Calculated properties

Calculations on rhombohedral ordered Cd0.75Hg0.25S0.5Se0.5 (space group R3m) (+0.8% biaxial strain in the (11-20) plane) with HSE06 yield a calculated lowest direct bandgap of 1.114 eV, an energy difference ΔE with respect to the unstrained lattice of 0.765 meV atom⁻¹ and a ⟨σ∥⟩ (tension positive) of 0.688 GPa. Calculations on rhombohedral NiFe3Ta2 (space group R-3m) (spins parallel) with LDA yield an atomic volume of 12.1 A^3/atom. With r2SCAN+SOC, we obtain for tetragonal Al3NiRhPt (space group I4/mmm) a calculated energy gap of 0.00 eV. With LDA, we obtain for KSbF6 (space group Fm-3m) (+1% uniaxial strain along [001]) a calculated lowest direct bandgap of 5.771 eV. Calculations on Ni2Cu3Pt3Al2 (space group Pm) with LDA (remark: doubtful: it includes the strain energy of another functional's geometry) yield a heat of formation of -0.20 eV/atom. Measurements on BaBiO3 (C2/m) find a bulk modulus of 157 GPa (high-pressure X-ray diffraction). With HSE12, we obtain for BaBiO3 (space group Pm-3m) a bulk modulus of 128 GPa. Calculations on Mg2SnS4 (space group I-42m) (+3.6% biaxial strain in the (100) plane) with LDA yield an energy difference ΔE with respect to the unstrained lattice of 5.715 meV atom⁻¹ and a ⟨σ∥⟩ (tension positive) of 0.983 GPa. With r2SCAN, we obtain for C5RuSe5 (space group C2/c) (remark: doubtful: it includes the strain energy of another functional's geometry) a heat of formation of 0.99 eV/atom. With PBEsol, we obtain for monoclinic PbCdAu2S3Te (space group Cm) (on the lattice of Ag2CdPbS3Te) (remark: doubtful: a control may not isolate what it is meant to, or may not be quite as described) a mean nearest-neighbor separation of 2.451 angstrom and an average distance from the Au site to its 4 nearest neighbors of 2.613 angstrom. Experiment gives CaZrO3 (orthorhombic perovskite, Pnma) a refractive index of 2.05 (at 589 nm, least principal value). Calculations on tetragonal calcium zirconate (space group P4/mbm) with mBJ yield a threshold energy for strong absorption (10 per micrometer) of 5.199 eV, a 589 nm reflectivity of 11.08 %, an optical constant n at 589 nm of 1.998, an extinction coefficient k at 589 nm of 0.000, an optical constant n at 193 nm of 2.659 and an extinction coefficient k at 193 nm of 0.826. With EAM (force field), we obtain for Co3Pt8 (space group C2/m) a G_Hill of 73.19 GPa, a VRH-averaged elastic modulus E of 201.3 GPa, a Poisson's ratio from the Hill-averaged bulk and shear moduli of 0.376, a polycrystalline longitudinal sound velocity of 4.408 km/s, a polycrystalline shear wave velocity of 1.968 km/s and a Debye characteristic temperature from elastic data of 275.1 K. With SCAN, we obtain for orthorhombic PtSnS4 (space group Imma) (on the lattice of SnPtSe4) an electron effective mass m* of 0.55 m_0. Calculations on tetragonal AgNi4Ca2Sb3 (space group P-4m2) with HISS yield a density of states N(E) averaged over approximately EF ± 0.2 eV of 0.374 states/eV per atom. With vdW-DF-cx, we obtain for Ag2CoSiTe4 (space group I-42m) (+0.8% biaxial strain in the (001) plane) a net magnetic moment μ of 0.36 μB/atom. With MS-PBEl, we obtain for RuF2Cl2 (space group Cmmm) (on the lattice of RuF2Br2) a largest on-site spin moment of 1.543 μ_B. With revTPSS, we obtain for rhombohedral ordered ZnIn1.5Al0.5O4 (space group R-3m) a calculated lowest direct bandgap of 1.691 eV. With BEEF-vdW, we obtain for La12AlSn3 (space group P4/mmm) a density of states N(E) averaged over approximately EF ± 0.4 eV of 1.326 states/eV per atom. With PET-OMat-S (machine-learned potential), we obtain for tetragonal RuTiSr2O6 (space group P4/mmm) (P4/mmm order with 67% unlike pairs) an atomic volume of 12.3 A^3/atom. Calculations on orthorhombic zinc metastannate (space group Amm2) with SevenNet-0 (machine-learned potential) yield a bulk modulus of 79 GPa. Calculations on cubic barium metaplumbate (space group Pm-3m) with PBEsol yield a heat of formation of -1.76 eV/atom. With LDA, we obtain for monoclinic ordered Cd0.2Zn0.8Se0.6Te0.4 (space group Cm) an electron effective mass m* of 0.06 m_0. As measured, FeB (Pnma) has an ordered moment of 1.1 μB (for Fe, 4 K, magnetisation). Calculations on orthorhombic iron monoboride (space group Cmcm) (spins parallel) with PBEsol yield a largest on-site spin moment of 1.176 μ_B, a density of states N(E) averaged over approximately EF ± 0.4 eV of 0.793 states/eV per atom and a spin polarization around the Fermi energy of -51.71 %. With r2SCAN, we obtain for Nb2V3Mo (space group R-3m) (-3% biaxial strain in the (0001) plane, other dimensions held) a mean nearest-neighbor separation of 2.633 angstrom, a shortest Nb nearest-neighbour distance of 2.916 angstrom and a first-shell Nb bond distance (max.) of 3.076 angstrom. Calculations on trigonal Mo2HfS8 (space group P-3m1) with DD-RSH-CAM yield a calculated lowest direct bandgap of 1.160 eV.